Simulation summary

r2SCAN predicts that Cs₂SeF₂Br₂Cl₂ (Fmmm, #69) has a mean high-frequency relative permittivity of 3.137 and a n_avg (long-wavelength limit, mean over directions) of 1.771. vdW-DF-C09 gives Sc₄PdNi₂Cu (R3̄m, #166) a formation enthalpy of -0.56 eV/atom. r2SCAN predicts that SrCa₄CdSe₆ (C2/m, #12) has a reciprocal of the direction-averaged inverse hole effective mass of 0.470 m_0 and a highest zone-center phonon frequency of the computed cell of 233.6 cm^-1. rev-vdW-DF2 gives Ca₃In₂Al (P4/mmm, #123) a near-Fermi-level density of states (DOS, window half-width ≈ 0.2 eV) of 0.487 states/eV per atom. SevenNet-0 (machine-learned potential) predicts that Cd₄SnSiO₈ (P2/m, #10) has a Debye temperature from elastic constants of 369.0 K. HSE06 gives MgCuCd₂Se₄ (I4̄2m, #121) a formation enthalpy of -0.68 eV/atom. PBEsol gives ScVN₂ (R3̄m, #166) (in the ScTiN₂ lattice) a near-Fermi-level density of states (DOS, window half-width ≈ 0.2 eV) of 0.490 states/eV per atom, a ⟨v_F⟩ of 3.263 10⁵ m/s, a direction-averaged Drude plasma frequency of 3.975 eV, an ab-plane unscreened plasma frequency of 4.329 eV, an intraband plasma frequency ω_p (E ∥ c) of 3.149 eV and a ρ_0λ averaged over transport directions of 11.71 10⁻¹⁶ Ω m². PBEsol+DMFT gives full-Heusler CrCo₂Al ((001)-plane biaxial strain: +2%, cell clamped out of plane) a maximum dynamically screened moment of a d shell in the paramagnetic state of 2.476 μ_B and a largest instantaneous d-shell magnetic moment of 3.005 μ_B. r2SCAN predicts that Cs2LiAlCl6 (Fm-3m) (at 1.5 GPa) has a cell length a of 9.924 Å, a theoretical density of 3.482 g/cm^3, a mean NN distance of 2.604 Å, a min. Li–1NN distance of 2.620 Å, a maximum first-shell bond length around lithium of 2.620 Å and a change in cell volume of -5.046 %. SevenNet-0 (machine-learned potential) gives CdAlSiN₃ (P2₁, #4) ((100) in-plane biaxial strain of -3%) (remark: without LO-TO splitting) a maximum zone-center phonon frequency (no LO-TO splitting) of 896 cm^-1. r2SCAN+D3(BJ)-ATM predicts that Cd2BeZnS2Se2 (Pm) has an average electron effective mass of 0.18 m_0. PBEsol predicts that SbTeSe4 (P2/m) has a cell volume per atom of 25.3 Å3/atom. HSE06 predicts that SrGaAlTe4 (P4/nbm) has a calculated E_gap of 1.64 eV. MACE-MPA-0 (machine-learned potential) gives Hf₂Au₃ (P4/nmm, #129) (in the Ti₂Au₃ lattice) a lowest Γ-point phonon frequency excluding acoustic modes (imaginary reported as negative) of 51.14 cm^-1. PET-OMat-S (machine-learned potential) gives Mo₂Ru₃Al₂Rh (Amm2, #38) a lowest Γ-point phonon frequency excluding acoustic modes (imaginary reported as negative) of -25.21 cm^-1. HSE12s gives Ti₆GaSn₂ (P6̄2m, #189) a calculated E_gap of 0.00 eV. rev-vdW-DF2 predicts that ZrTaRh2 (P4/mmm) has a cell volume per atom of 16.7 Å3/atom. r2SCAN predicts that Ca3W2N6 (I4/mmm) has a lowest Γ-point phonon frequency excluding acoustic modes (imaginary reported as negative) of 66.83 cm^-1. r2SCAN+SOC predicts that W₂N (Pmmn, #59) has a calculated E_gap of 0.00 eV. vdW-DF2 gives Ba₂CoAgC (P4/mmm, #123) (external pressure of 6 GPa) a cell volume per atom of 24.5 Å3/atom. HSE06 predicts that YScIn₂N₄ (P4mm, #99) has a calculated E_gap of 1.61 eV. Measurements on unstrained HfSi2 (Cmcm) find a volume of 16.23 Å³/atom (diffraction). HSE06 gives C49 HfSi₂ (Cmcm, #63) ((010) in-plane biaxial strain of +1.5%) a cell volume per atom of 16.5 Å3/atom. PET-MAD-S 1.6+D3(BJ) (machine-learned potential) gives GaAlAsSb (Pmc2₁, #26) ((100)-plane biaxial strain: +1%, cell clamped out of plane) (remark: without LO-TO splitting) a maximum zone-center phonon frequency (no LO-TO splitting) of 352 cm^-1. PBEsol predicts that ScMg₃AlO₆ (R3m, #160) has a static ε_r of 11.2. PBEsol predicts that LiNi₂Sb (Fm3̄m, #225) has a formation enthalpy of -0.32 eV/atom. HSE12s gives Nb2Pd (Fmmm) (-1% biaxial strain in the (100) plane) a cell volume per atom of 16.5 Å3/atom. WC predicts that NbSb (P2₁3, #198) has a near-Fermi-level density of states (DOS, window half-width ≈ 0.2 eV) of 0.802 states/eV per atom. PBEsol gives MnRhF6 (R-3) (on the lattice of CoRhF6) (remark: without LO-TO splitting) a maximum zone-center phonon frequency (no LO-TO splitting) of 524 cm^-1. r2SCAN gives Ag₃CuIn₂ (Pm, #6) (shear strain of +0.75% between the [001] and [010] directions) a near-Fermi-level density of states (DOS, window half-width ≈ 0.2 eV) of 0.256 states/eV per atom, a strain energy per atom of 0.127 meV per atom and a shear stress τ of 0.277 GPa. HSE06 predicts that Mg₅ZnTe₆ (P3̄1m, #162) (remark: without LO-TO splitting) has a maximum zone-center phonon frequency (no LO-TO splitting) of 295 cm^-1. Measurements on unstrained WO2 (P21/c) find a volume of 11.09 Å³/atom (diffraction). PET-MAD-S 1.6 (machine-learned potential) predicts that WO₂ (Fm3̄m, #225) ((001) in-plane biaxial strain of +0.5%) has a cell volume per atom of 9.7 Å3/atom. LDA+SOC predicts that Ta₂NbPt (Fm3̄m, #225) has a near-Fermi-level density of states (DOS, window half-width ≈ 0.2 eV) of 1.005 states/eV per atom and a ⟨v_F⟩ of 3.105 10⁵ m/s.